Calculated properties

| Formula | Space group | System | Theory | Remark | Result | measured |
|---|---|---|---|---|---|---|
| tetragonal Tl2CdSnS4 | I-42m, No. 121 | - | DFT-HSE06 | - | calculated min. direct gap 1.45 eV; calculated E_g (with SOC) 1.22 eV | - |
| Ag8RuSb7S8 | P1 | - | DFT-HSE06 | - | calculated min. direct gap 0.98 eV | - |
| triclinic Cu12RhO4(PO4)3 | P1, No. 1 | - | DFT-HSE06 | - | calculated energy band gap 0.00 eV | - |
| rhombohedral Cs4Au7Sn2 | R-3m, No. 166 | - | DFT-r2SCAN | - | bulk modulus B_0 39 GPa | - |
| cubic Mo24IrSi7 | Im-3, No. 204 | - | DFT-r2SCAN | - | formation enthalpy -0.29 eV per atom | - |
| antiperovskite Ni3CdC | Pm-3m, No. 221 | - | DFT-r2SCAN | - | bulk modulus B_0 203 GPa | - |
| rhombohedral Ag3Sn3Se8 | R-3m, No. 166 | - | r²SCAN+rVV10 | - | average volume per atom 25.4 A^3/atom | - |
| orthorhombic HfZr2Rh3 | Cmcm, No. 63 | - | r²SCAN+rVV10 | - | theoretical density 10.49 g/cm3; energy relative to competing phases 48 meV per atom; atomization energy per atom 6.88 eV per atom; DOS(E_F) 0.64 per eV per atom | - |
| SrCa2Ti2O7 | Cmc21 | - | DFT-HSE06 | - | calculated energy band gap 3.71 eV | - |
| cubic Mn | P4132, No. 213 | - | DFT-r2SCAN | - | elongation of the Wulff shape 1; degree of flatness of the equilibrium particle shape 1; weighted surface energy γ̄ (Wulff shape) 1.825 J/m2; formation energy of a 5 nm nanoparticle 0.218 eV per atom; Wulff crystal sphericity 0.99 | - |
| monoclinic Bi2O2(SO4) | C2/c, No. 15 | - | HSE06 with spin-orbit coupling | - | difference between the direct and fundamental band gaps (HSE06+SOC) 0.54 eV; E_g(HSE06) − E_g(HSE06+SOC) 0.66 eV | - |
| monoclinic Y2Ru2Si2C | C2/m, No. 12 | - | DFT-r2SCAN | - | theoretical density 6.34 g/cm3; energy relative to competing phases -24 meV per atom; atomization energy per atom 6.25 eV per atom; DOS(E_F) 0.43 per eV per atom | - |
| tetragonal MgPd2Au | I4/mmm, No. 139 | - | DFT-r2SCAN | - | bulk modulus B_0 141 GPa | - |
| CaTi2N3 | Immm | (011) surface | DFT-r2SCAN | - | work function 1.41 eV | - |
| LiZn2AlSe4 | I-42m | - | r²SCAN+rVV10 | - | bulk modulus B_0 55 GPa | - |
| NaBi2FeO6 | P21 | (001) surface | r²SCAN+U | - | surface energy σ 0.64 J/m2 | - |
| monoclinic Na2AgIn3 | Cm, No. 8 | - | r²SCAN+rVV10 | - | magnetic moment per atom 0.00 Bohr magnetons per atom | - |
| orthorhombic Hf4PdCu | Cmmm, No. 65 | - | DFT-r2SCAN | - | theoretical density 12.96 g/cm3; energy relative to competing phases 6 meV per atom; atomization energy per atom 5.95 eV per atom; DOS(E_F) 0.59 per eV per atom | - |
| huntite-type ErFe3(BO3)4 | R32, No. 155 | - | r²SCAN+U | 4f moments left out | maximum atomic magnetic moment μ_max 4.04 Bohr magnetons; μ_0M 0.00 T; E(lowest non-FM order) − E(FM) -25 meV per magnetic atom | - |
| orthorhombic BaZn2Sb2 | Pnma, No. 62 | - | DFT-r2SCAN | - | elastic shear modulus 24 GPa; E 61 GPa | - |
| Sc6IrAg5 | Cmmm | (132) surface | DFT-r2SCAN | - | work function 3.60 eV | - |
| K2ZnF4 | I4/mmm | - | a hybrid's calculation of manganese's light (HSE06 ΔSCF on r²SCAN+U's structure, scaled to measurement) | - | E_em(Mn²⁺) 2.056 eV | - |
| Cd4TeS3 | R3m | neutral S vacancy | r²SCAN+rVV10 | - | change in net magnetic moment per vacancy 0.00 Bohr magnetons | - |
| Ag2HgSnTe4 | I-42m | neutral Ag vacancy | r²SCAN+rVV10 | - | change in net magnetic moment per vacancy 0.00 Bohr magnetons | - |
| cubic Pd3Se4(111) slab | Fd-3m, No. 227 | slab: large | RPBE | - | E_ads(O) from RPBE 1.95 eV | - |
| Cu3AsSe4 | I-42m | - | DFT-r2SCAN | - | formation enthalpy -0.19 eV per atom | formation enthalpy -146.3 kJ/mol (powder, 298 K, EMF) |
| orthorhombic SrCaGe(001) slab | Pnma, No. 62 | - | DFT-r2SCAN | on (001), next to Ca, Ge and Sr | r2SCAN energy of H2 fragments coadsorbed on neighboring sites -0.94 eV | - |
| monoclinic BaSeO3 | P21/m, No. 11 | - | the study of doping limits (r²SCAN, against HSE06's band edges) | - | E_F − E_V at the p-type doping limit 0.59 eV; n-type Fermi-level pinning position below the conduction band edge 0.93 eV | - |
| orthorhombic HgCd4S5 | Cmc21, No. 36 | - | DFT-r2SCAN | - | average volume per atom 25.5 A^3/atom | - |
| Gd-123 (Ba2GdCu3O7) | - | - | r²SCAN+U | - | maximum atomic magnetic moment μ_max 6.89 Bohr magnetons; μ_0M 0.00 T; absolute spin polarisation at the Fermi level 0.00 %; E(lowest non-FM order) − E(FM) -47 meV per magnetic atom | ordered moment 7.4 μB (for Gd, neutron diffraction) |
| YGeO | P21/m | - | DFT-r2SCAN | - | magnetic moment per atom 0.00 Bohr magnetons per atom | - |
| cubic NbSn | P213, No. 198 | - | DFT-r2SCAN | - | theoretical density 8.69 g/cm3; energy relative to competing phases 58 meV per atom; atomization energy per atom 4.92 eV per atom; DOS(E_F) 0.41 per eV per atom | - |